Calculated properties

Calculations on fergusonite NbGdO₄ (+1% equibiaxial strain in (001)) with r²SCAN yield a volume of 12.8 Å³/atom.

With LDA, we obtain for intermetallic TiPt₃Cu₂ (Cmmm) a volume of 13.4 Å³/atom.

Experiment gives Li2O (Fm-3m) a volume of 8.23 Å³/atom (diffraction). With HSE, we obtain for the lithium oxide Li₂O (Pnma) a volume of 7.5 Å³/atom.

With r²SCAN, we obtain for ordered ZrPtSi₀.₂₅Ge₀.₇₅ (Pm) a volume of 16.9 Å³/atom.

With GGA-PBEsol, we obtain for intermetallic Ti₂Ru₃IrCo₂ (Pmm2) a volume of 12.9 Å³/atom.

With MACE-MPA-0 (machine-learned potential), we obtain for Au3Cu7 (C2/m) (-1.2% uniaxial strain along [100]) a volume of 13.9 Å³/atom.

Calculations on the nickel gallium phosphide Ni₅GaP (P4/mmm) (-1.6% equibiaxial strain in (100)) with PET-OMat-S (machine-learned potential) yield a volume of 11.4 Å³/atom.

Calculations on Ti5CuNi2 (P4/mmm) with r²SCAN yield a volume of 14.3 Å³/atom.

Calculations on the calcium nickel fluoride CaNiF₆ (R-3) with PET-OMAD-S (machine-learned potential) yield a volume of 13.0 Å³/atom.

With r²SCAN, we obtain for Mg5Y (P6/mmm) a volume of 24.9 Å³/atom.

Calculations on ordered Ba₀.₅Sr₀.₅IrRh₂In₄ (P2/m) with r²SCAN yield a volume of 22.1 Å³/atom.

When unstrained Al2CaO4 (P21/c) is measured, the volume is 12.76 Å³/atom (diffraction). With GGA-PBEsol, we obtain for calcium ferrite-type Al₂CaO₄ (+1.5% equibiaxial strain in (001)) a volume of 9.6 Å³/atom.

Calculations on ordered In₀.₇₅Ga₀.₂₅TaO₄ (C2) with r²SCAN yield a volume of 11.8 Å³/atom.

Measurements on C10H12N2 (Cc) at ambient pressure find a volume of 8.86 Å³/atom (100 K, diffraction). Calculations on C10H12N2 (Cc) (at 2 GPa) with rVV10 (remark: doubtful: the cell isn't fully relaxed) yield a volume of 7.9 Å³/atom.

Calculations on ordered Cd₀.₅Zn₀.₅Te (Pna2₁) with r²SCAN yield a volume of 31.7 Å³/atom.

Calculations on Ga₂CuAgTe₃Se (P1) (P1-type order, 67% pairs of dissimilar atoms) with GGA-PBEsol yield a volume of 26.8 Å³/atom.